Simulation summary

Calculations on NbVIrPt (Pmmm) with DFT-r2SCAN yield a states at the Fermi level per eV per atom of its element (Nb 4d) of 0.64, a states at the Fermi level per eV per atom of its element (V 3d) of 0.98, a states at the Fermi level per eV per atom of its element (Ir 5d) of 0.27 and a states at the Fermi level per eV per atom of its element (Pt 5d) of 0.19.
With r²SCAN+rVV10, we obtain for Ba2GeN (Pnma) a nearest neighbours (Ge–N) of 1.88 Å and a nearest neighbours (Ba–N) of 2.68 Å.
Calculations on MnBeSe2 (I-42d) with DFT-r2SCAN yield a volume of 20.7 Å³ per atom.
With DFT-r2SCAN, we obtain for In12PtSc4 (Im-3m) a shear modulus of 30.6 GPa, a Young's modulus of 80.5 GPa, a Poisson ratio of 0.31, a density of 7.51 g/cm³, a hydrostatic bulk modulus of 72.2 GPa and a universal anisotropy index of 0.10.
With DFT-r2SCAN, we obtain for AlNi6Mo (P4/mmm) an absorption of a small sphere in water (400 to 700 nm) of 10 μm²/μm³ and an absorption of a small sphere in water (700 to 1350 nm) of 2.4 μm²/μm³.
Calculations on Hg2Rb5F12 (C2/m) with DFT-r2SCAN yield a states at the Fermi level per eV per atom of its element (Hg 5d) of 0.59 and a states at the Fermi level per eV per atom of its element (F 2p) of 0.20.
With DFT-r2SCAN, we obtain for Ru4Hf3Sb (R-3m) a unscreened plasma energy of free electrons of 2.12 eV, a lowest plasmon of 14.05 eV, a sunlight absorbed by an opaque piece of 50 %, a daylight through a 10 nm film of 19 %, a width of hyperbolic range of 0.00 eV and a mean interband ε2 from 800 to 2500 nm of 11.
Calculations on Ga8Cu2Co3 (Cmmm) with DFT-r2SCAN yield an interband ε2 (0.5 eV) of 69, an interband ε2 (0.75 eV) of 42, an interband ε2 (1 eV) of 32, an interband ε2 (1.25 eV) of 29, an interband ε2 (1.5 eV) of 20 and an interband ε2 (2 eV) of 16.
With DFT-r2SCAN, we obtain for MnHfSb (Pnma) a sizes of spin moments (with spin-orbit coupling, Mn) of 3.37 μB.
With DFT-r2SCAN, we obtain for Ga3Pd12W (P4/mmm) an interband ε2 (3 eV) of 18 and an interband ε2 (5 eV) of 6.3.
With DFT-HSE06, we obtain for PtCuLa2O6 (P2_1/m) a calculated least direct gap of 2.37 eV and a calculated band gap with spin-orbit coupling of 2.22 eV.
In the lab, InBO3 (R-3c) shows a volume of 10.36 Å³/atom (296 K, diffraction). With DFT-r2SCAN, we obtain for InBO3 (indium borate) (Pnma) a volume of 10.8 Å³ per atom.
With DFT-r2SCAN, we obtain for ScCu6O8 (Fm-3m) a states at the Fermi level per eV per atom of its element (Cu 3d) of 0.11, a states at the Fermi level per eV per atom of its element (Sc 3d) of 0.009 and a states at the Fermi level per eV per atom of its element (O 2p) of 0.093.
With r²SCAN+rVV10, we obtain for Sn3RbCl7 (C2/m) a hole mass (at 4° from [101]) of 0.81 m_e, a hole mass (along b) of 1.3 m_e and a hole mass (at 11° from [10−1]) of 4.1 m_e.
Calculations on paralaurionite (lead hydroxychloride) with DFT-HSE06 yield a calculated least direct gap of 3.78 eV, a calculated band gap with spin-orbit coupling of 3.49 eV and a calculated least direct gap with spin-orbit coupling of 3.49 eV.
With DFT-r2SCAN, we obtain for ScVO8Se2 (P2_1/c) a quadrupole coupling size (V) of 8.18 MHz and a highest NQR line (V) of 1.64 MHz.